Within PBEsol+D3, ordered ZnSe0.2Te0.8 (space group #82) is found to have a volume of 26.8 Å^3/atom.

Within GGA-PBEsol, ordered Nb3Al0.5Ga0.5 (space group #200) is found to have a volume of 16.9 Å^3/atom.

Within rev-vdW-DF2, HfZrTiSe6 (space group #149) is found to have a volume of 23.8 Å^3/atom.

Sr3RuFe2O9 (space group #123) was studied in r²SCAN (remark: doubtful), where its volume equals 11.7 Å^3/atom.

CuCd2ScTe4 (space group #39) was studied in GGA-PBEsol, where its volume equals 31.8 Å^3/atom.

Cs2Cu2ZrTe4 (space group #3) (C222 configuration, 100% heteroatomic pairs) was studied in PET-OMAD-S (machine-learned potential), where its volume equals 32.3 Å^3/atom.

Sc6Mn3AlGa2C3 (space group #12) (under uniaxial strain of -0.8% in the [100] direction) was studied in GGA-PBEsol, where its volume equals 14.7 Å^3/atom.

V2Pt3 (space group #71) was studied in BEEF-vdW, where its volume equals 14.7 Å^3/atom.

Within LDA, FeCo2Sn (space group #123) (remark: doubtful: it relaxed to a cell whose proportions differ from the given one's by over 8%) is found to have a volume of 12.3 Å^3/atom.

MnRhNiAl (space group Pmmm) was studied in PET-OMat-S (machine-learned potential), where its volume equals 13.1 Å^3/atom.

Within MACE-MPA-0 (machine-learned potential), Mn3Ag5 (space group #10) is found to have a volume of 17.0 Å^3/atom.

YTaN2O (space group P4mm) (at 2.5 GPa) was studied in PET-MAD-S 1.6+D3(BJ) (machine-learned potential), where its volume equals 13.1 Å^3/atom.

Pt2Mo-type VNi2 (space group #71) was studied in MACE-MPA-0 (machine-learned potential), where its volume equals 11.6 Å^3/atom. Measurements on it find a volume of 11.57 Å³/atom (diffraction).

C4H8N10O8 (space group #2) was studied in vdW-DF2, where its volume equals 10.1 Å^3/atom. Experiment gives C4H8N10O8 (P-1) a volume of 9.79 Å³/atom (296 K, diffraction).

Within r²SCAN, ScFe5 (space group P6/mmm) is found to have a volume of 14.0 Å^3/atom.

Ta3MoSe6Te2 (space group #25) was studied in r²SCAN+D3(BJ), where its volume equals 23.2 Å^3/atom.

r-BN (space group R3m) (at 4.5 GPa) was studied in optB88-vdW, where its volume equals 8.2 Å^3/atom. As measured, BN (F-43m) at ambient pressure has a volume of 5.91 Å³/atom (diffraction).

Within MACE-MPA-0+D3(BJ) (machine-learned potential), K4NiPdS4 (space group C2/m) (-3.6% biaxial strain in the (001) plane) is found to have a volume of 21.9 Å^3/atom.

CuAl2PSe2 (space group #119) was studied in LDA, where its volume equals 20.6 Å^3/atom.

Within r²SCAN, CuGeF4 (space group #15) (under 3 GPa pressure) is found to have a volume of 12.6 Å^3/atom.

Within r²SCAN+rVV10, C2H6O2 (space group P212121) is found to have a volume of 7.4 Å^3/atom.

LiYbGa (space group #187) was studied in GGA-PBEsol, where its volume equals 20.4 Å^3/atom.

Within r²SCAN, Zr4Ti2WBi (space group #38) is found to have a volume of 20.8 Å^3/atom.

Co7Ag (space group #42) ((001)-plane biaxial strain: +2%) was studied in GGA-PBEsol, where its volume equals 11.4 Å^3/atom.